Simulation summary

Ag3In2BiO6 (C2/m), Ti_In, 1 in 6 by PET-MAD-S 1.6 (machine-learned potential) -> substitution energy -4.08 eV
SiGeC2 (P4/mmm) by DFT (PBE) -> density of states within about 0.4 eV of the Fermi level 0.269 states/eV per atom
BaSrAl7Ga (Cm) by MACE-MPA-0 (machine-learned potential) -> shear modulus (Hill average) 28.93 GPa, Young's modulus (Hill average) 73.59 GPa, highest zone-centre vibration of the computed cell 321.5 cm⁻¹, energy of mixing from BaSrGa8 and BaSrAl8 in the C2/m structure -11.78 meV/atom, Poisson's ratio (Hill average) 0.272, longitudinal speed of sound in a polycrystal 5.111 km/s
W4TeS3Se4 (Pm) by DFT-LDA (remark: doubtful: it includes the strain energy of another functional's geometry) -> energy of mixing from WSSe and WTeSe in the Pm structure 4.169 meV/atom
B3 zirconium carbide by DFT (PBEsol) -> computed band gap 0.41 eV
MgAg3, (111) slab, about 7 Å thick, with Pb for the outermost Mg by DFT (PBEsol) -> mean distance to the nearest neighbour 2.868 Å, height between the outermost atoms 5.895 Å, distance from a replaced site to the nearest atom of the rest of the film 2.953 Å
CdZnS2 (P3m1), Te_S (next to 1 Cd and 3 Zn), 1 in 18 by DFT-LDA (remark: doubtful: it includes the strain energy of another functional's geometry) -> substitution energy 0.94 eV
calcium plumbate (Ca2PbO4) (Pbam), (010) surface, 19.8 Å film by DFT (PBE) -> surface energy 0.97 J/m2
TiGaAl (I41md), neutral Ti-on-Al antisite (next to 2 Al, 6 Ga and 4 Ti), 24-atom cell by DFT (PBEsol) -> density of states within about 0.4 eV of the Fermi level 0.520 states/eV per atom
AlIn3B2P2As4 (C2) by MACE-MPA-0+D3(BJ) (machine-learned potential) -> shear modulus (Hill average) 26.88 GPa, Young's modulus (Hill average) 71.78 GPa, highest zone-centre vibration of the computed cell 398.3 cm⁻¹, energy of mixing from In2BPAs2 and Al2BPAs2 in the I-4m2 structure 8.256 meV/atom
BiSb3Se2Te4 (P1), neutral Bi_Sb (site 2 of 3), 30-atom cell by HSE06@PBE (remark: doubtful: the k-points may have missed a band edge, or a crossing of bands) -> computed gap between filled and empty levels 0.097 eV
Pb2SSe (P4mm) by HSE06 hybrid DFT -> computed widest gap near the Fermi level 0.626 eV, computed gap between filled and empty levels 0.626 eV [measured: PbS0.5Se0.5 (alloy, Fm-3m): band gap = 0.33 eV (300 K)]
Ba3ZnP2S (P4/mmm), (110) surface, 16.5 Å film by HSE06@PBE -> electron affinity 2.77 eV
PtPdGeSi (Pmc21), (010) surface, 12.3 Å film by DFT (PBE) -> surface energy 1.63 J/m2
Ta2O5 (Cmmm), As substituting for O (site 3 of 3), 1 in 20 by r²SCAN+D3(BJ) (remark: doubtful: it includes the strain energy of another functional's geometry) -> substitution energy 7.03 eV
CdI2-type hafnium disulfide, neutral H_i, under +3% of biaxial strain in the (0001) plane, 27-atom cell by mBJ -> largest spin moment on one atom 0.093 μB